Calculated properties

We ran HSE06 hybrid DFT on Mg1 Ni4 Sb1 (C2/m) and found that its volume is 12.8 Å3/atom. We ran HSE06 hybrid DFT on Mo2 Si2 Ti1 Zr1 (I4mm) (constrained to the TiZrTa2Si2 lattice) and found that its theoretical band gap is 0.00 eV. We ran optB88-vdW on Al3 B1 N2 P2 (P-4m2) (+2.4% biaxial strain parallel to (001)) (remark: without LO-TO splitting) and found that its maximum zone-center phonon frequency (no LO-TO splitting) is 682 cm-1. We ran HISS on O8 Sr3 Ta1 V1 (R3m) and found that its theoretical direct gap Eg,dir is 6.444 eV. When As1 Rh1 Te1 (Pca2_1) is calculated with DFT (PBEsol), the volume is 19.4 Å3/atom. When Br1 I1 Sr1 (Pnma) is calculated with HSE06 hybrid DFT, the theoretical band gap is 4.62 eV. In experiments on Br1 I1 Sr1 (Pnma), the optical gap is 5.7 eV (78 K). We ran HSE06 hybrid DFT on wolframite-type NiMoO4 (P2/c) (+2% (010) biaxial strain, out-of-plane dimension fixed) (remark: not the ground state) and found that its net spin moment is 0.33 μ_B/atom. When InAl3P4 (Pmm2) (on the lattice of InAl3As4) is calculated with HISS, the theoretical band gap is 2.64 eV. When As2 Cs3 Na2 Rb1 (P3m1) is calculated with SG4, the bulk modulus B is 11 GPa. When hcp Ba (P6_3/mmc) (hexagonal close-packed starting structure) is calculated with DFT (PBEsol), the D_calc is 3.953 g/cm^3, the mean nearest-neighbour (NN) spacing is 4.336 Å, the cell parameter a is 4.338 Å, the unit-cell edge length c is 7.078 Å and the smallest separation between any barium atom and another atom is 4.336 Å. Measurements on Ba (Im-3m) find a density of 3.63 g/cm³. When Cd4 S2 Se3 Zn1 (R3m) is calculated with HSE06 hybrid DFT, the theoretical direct gap Eg,dir is 1.543 eV. When Br1 Ca1 I2 K1 (Cmcm) is calculated with DFT (PBEsol), the effective mass of electrons is 0.62 m₀.